DFT results

r²SCAN+D3 gives 1T-Nb2CS2 (space group P-3m1) a volume of 15.9 Å³/atom. As measured, Nb2CS2 (P-3m1) has a volume of 15.82 Å³/atom (diffraction).

r²SCAN+rVV10 predicts that Rb2LiInI6 (space group Fm-3m) has a volume of 39.6 Å³/atom.

r2SCAN gives SmNb17O44 (space group I-4) a volume of 13.8 Å³/atom.

r2SCAN predicts that LiScRh2 (space group Fm-3m) has a volume of 14.4 Å³/atom.